{"formula": "GaInN2", "sg": "P4/mmm", "xc": "LAK", "remark": "doubtful", "electronic DOS in a window of about ±0.2 eV centered on the Fermi energy [states/eV per atom]": 0.045}
{"formula": "ScAlN2", "sg": "R3m", "xc": "DFT (PBE)", "bulk modulus B [GPa]": 157}
{"formula": "hafnium(IV) silicate", "sg": "P-42_1m", "case": "P = 2.5 GPa", "xc": "DFT (PBEsol)", "atomic volume [Å³/atom]": 10, "observed": "HfSiO4 (I41/amd) at ambient pressure: volume = 10.73 Å³/atom (diffraction)"}
{"formula": "Al3P2As", "sg": "Imm2", "xc": "DFT (PBEsol)", "a-axis lattice constant [Å]": 3.918, "b-axis length [Å]": 11.75, "cell length c [Å]": 5.538, "crystal density [g cm⁻³]": 2.838, "nearest-neighbor distance averaged over all atoms [Å]": 2.382, "shortest P nearest-neighbour distance [Å]": 2.370}
{"formula": "Cr4C3N", "sg": "Pm-3m", "xc": "DFT-LDA", "remark": "not the ground state", "electronic DOS in a window of about ±0.2 eV centered on the Fermi energy [states/eV per atom]": 1.107, "degree of spin polarisation around E_F [%]": 36.29, "largest local magnetic moment (spin contribution) [Bohr magnetons]": 0.875}
{"formula": "BiSbSe3", "sg": "P2_1/m", "xc": "SevenNet-0+D3(BJ) (machine-learned potential)", "atomic volume [Å³/atom]": 27}
{"formula": "In8Se5S3", "sg": "Cm", "xc": "PBE+D3(BJ)", "harmonic mean of the directional hole effective masses [m₀]": 0.182}
{"formula": "Al2GaAs3", "sg": "P3m1", "case": "lattice parameters set to GaAl2P3 values", "xc": "DFT (PBEsol)", "bulk modulus B [GPa]": 115}
{"formula": "In6TeSSe4", "case": "sheet, +1.6% uniaxial strain in its plane, at right angles to a shortest lattice vector", "xc": "DFT (r2SCAN)", "remark": "doubtful", "ionisation energy [eV]": 6.1}
{"formula": "Mn2Na2AsSb", "sg": "P4mm", "case": "[110] axis strained uniaxially by -1.2%", "xc": "DFT (PBEsol)", "net magnetic moment μ [Bohr magnetons per atom]": 0.0}
{"formula": "HAlO2", "sg": "Pmmn", "xc": "revPBE", "remark": "doubtful: it includes the strain energy of another functional's geometry", "E − E(Pnma) [meV per atom]": 30.01}
{"formula": "AuLi2Cl3", "sg": "P-3m1", "xc": "DFT (PBEsol)", "atomic volume [Å³/atom]": 18}